First-principles data

* PdNiSi<sub>2</sub> in Pmn2<sub>1</sub>: MACE-MPA-0 (machine-learned potential) G<sub>VRH</sub> 66.62 GPa, E<sub>VRH</sub> 175.4 GPa
* Y<sub>6</sub>InAlN<sub>8</sub> in P-42m: PET-OMAD-S (machine-learned potential) bulk modulus B<sub>0</sub> 122 GPa
* Si3C in R3m, -3% uniaxial strain along [0001], other dimensions held: PBE (remark: doubtful) strain energy 13.42 meV per atom
* TiVSi<sub>2</sub> in Immm, [001] axis strained uniaxially by +3%: PW91 D(E) averaged from about 0.2 eV below to about 0.2 eV above E<sub>F</sub> 0.639 states/eV per atom, avg. Fermi velocity v<sub>F</sub> 4.076 10⁵ m/s
* NbNi<sub>3</sub> in Pmmn, +0.75% (001) biaxial strain: PBEsol atomic volume 12.0 Å^3/atom [experiment: unstrained NbNi3 (Pmmn): volume = 12.32 Å³/atom (diffraction)]
* CuCl<sub>2</sub> in Pnnm, -3% (010) biaxial strain: LDA magnetic moment 0.00 μ_B/atom
* Ga<sub>5</sub>AlN<sub>6</sub> in Cm, -1.2% (001) biaxial strain: GFN1-xTB (tight binding) strain energy 2.537 meV per atom, mean in-plane stress σ<sub>∥</sub> (positive = tensile) -2.659 GPa
* Sr<sub>2</sub>RuNbO<sub>6</sub> in P4/mmm: LAK magnetic moment 0.12 μ_B/atom
* TaNb<sub>3</sub>As<sub>2</sub>N<sub>2</sub> in Pmm2: WC D(E) averaged from about 0.2 eV below to about 0.2 eV above E<sub>F</sub> 0.200 states/eV per atom
* CoNi2Pd in Cmmm, on the lattice of CoNi2Cu: PBEsol calculated band gap E<sub>g</sub> 0.00 eV
* Sr3HfSn2O9 in P4/mmm: MACE-MPA-0 (machine-learned potential) softest optical mode frequency at q = 0 (negative if unstable) 39.83 1/cm
* Li<sub>2</sub>Au<sub>3</sub>Cl<sub>6</sub> in C2/m: PBE mean distance between the Cl site and its first-shell neighbors 2.398 angstrom
* Hf<sub>2</sub>NbN<sub>2</sub> in R3m, in the Hf<sub>2</sub>ZrN<sub>2</sub> lattice: PBE average nearest-neighbor distance 2.281 angstrom, mean bond length between the Nb site and its 3 nearest neighbours 2.258 angstrom
* CdIn<sub>2</sub>S<sub>4</sub> in Fd-3m: PET-MAD-S 1.6+D3(BJ) (machine-learned potential) atomic volume 22.8 Å^3/atom [experiment: volume = 22.48 Å³/atom (diffraction)]
* HfNb3N4 in Imm2: PET-OMat-S (machine-learned potential) (remark: without LO-TO splitting) top zone-centre optical mode 641 1/cm
* AgIr<sub>3</sub>Ni<sub>2</sub> in P3m1, in the RuIr<sub>3</sub>Ni<sub>2</sub> lattice: RPBE calculated band gap E<sub>g</sub> 0.00 eV
* trigonal Se in P3221, at 1 GPa: HSE06@PBE calculated lowest direct bandgap 0.912 eV [experiment: Se (P3221) at ambient pressure: smallest direct gap = 1.95 eV (at an unstated temperature)]
* CePdGa<sub>6</sub> in P4/mmm, -3% (100) biaxial strain: r2SCAN unit-cell parameter c 7.573 angstrom, density 7.704 g/cm³, average nearest-neighbor distance 2.550 angstrom, shortest Pd–neighbor distance in the first coordination shell 2.511 angstrom, distance from Pd to its farthest first-shell neighbor 2.584 angstrom, ε<sub>zz</sub> (z normal to the (100) plane) 3.302 % [experiment: unstrained CePdGa6 (layered tetragonal, P4/mmm): a = 4.345, c = 7.917 Å (single crystal X-ray diffraction)]
* In4Ga2P3Sb3 in Cm, +0.8% biaxial strain in the (001) plane: LAK atomic volume 29.8 Å^3/atom
* Fe<sub>2</sub>Ni<sub>5</sub> in R-3m, +0.75% (11-20) biaxial strain: r2SCAN D(E) averaged from about 0.2 eV below to about 0.2 eV above E<sub>F</sub> 0.938 states/eV per atom, spin polarisation of the electronic states near the Fermi level -70.62 %, max. atomic spin moment m<sub>s</sub> 2.801 Bohr magnetons
* VHfZrNbO8 in I-4: AM05 max. atomic spin moment m<sub>s</sub> 1.419 Bohr magnetons
* Mg<sub>2</sub>PBr in P3m1, -3.6% (0001) biaxial strain: HSE06@PBE calculated band gap E<sub>g</sub> 2.31 eV
* hexagonal VB<sub>2</sub>, -1% (0001) biaxial strain: PBE D(E) averaged from about 0.2 eV below to about 0.2 eV above E<sub>F</sub> 0.417 states/eV per atom, avg. Fermi velocity v<sub>F</sub> 4.845 10⁵ m/s, strain energy 3.705 meV per atom, mean in-plane stress σ<sub>∥</sub> (positive = tensile) -7.598 GPa
* Sr<sub>3</sub>Hf<sub>2</sub>ZrO<sub>9</sub> in P4/mmm, -3% (001) biaxial strain: PBEsol m<sub>h</sub>* (harmonic average over directions) 1.219 mₑ, strain energy 36.04 meV per atom, mean in-plane stress σ<sub>∥</sub> (positive = tensile) -14.56 GPa
* LiLa2FeO6 in R-3, -2.4% biaxial strain in the (0001) plane: r2SCAN length of lattice vector a 5.320 angstrom, unit-cell parameter c 13.29 angstrom, density 6.678 g/cm³, average nearest-neighbor distance 1.974 angstrom, shortest O–neighbor distance in the first coordination shell 1.832 angstrom, distance from O to its farthest first-shell neighbor 1.973 angstrom
* K2TaNbO6 in Pmm2: r2SCAN atomic volume 12.8 Å^3/atom
* CoPt in Pm-3m: EAM (force field) (remark: doubtful: the cell is unstable against strain in DFT) G<sub>VRH</sub> 40.96 GPa, E<sub>VRH</sub> 116.1 GPa, elastic modulus C<sub>11</sub> 245.7 GPa, elastic modulus C<sub>12</sub> 226.7 GPa, elastic modulus C<sub>44</sub> 95.87 GPa, Poisson's ratio (Hill) 0.417 [experiment: CoPt (phase not stated): Young's modulus = 196.13 GPa (tempered after quenching, partly ordered)]
* CsRbClI in P4mm, -1.2% (001) biaxial strain: r2SCAN electron effective mass 0.39 mₑ
* In6Se5S in Cm: PBE+D3(BJ) atomic volume 28.8 Å^3/atom
* IrCo<sub>2</sub> in P3m1, under 3 GPa pressure: SevenNet-0 (machine-learned potential) atomic volume 12.2 Å^3/atom
* MnFeCo<sub>6</sub> in P4/mmm, -1.6% (110) biaxial strain: PBE (remark: doubtful) magnetic moment 0.88 μ_B/atom
* 3R-CuInO<sub>2</sub>, +0.5% (10-10) biaxial strain: PET-OMat-S (machine-learned potential) strain energy 0.535 meV per atom, mean in-plane stress σ<sub>∥</sub> (positive = tensile) 1.204 GPa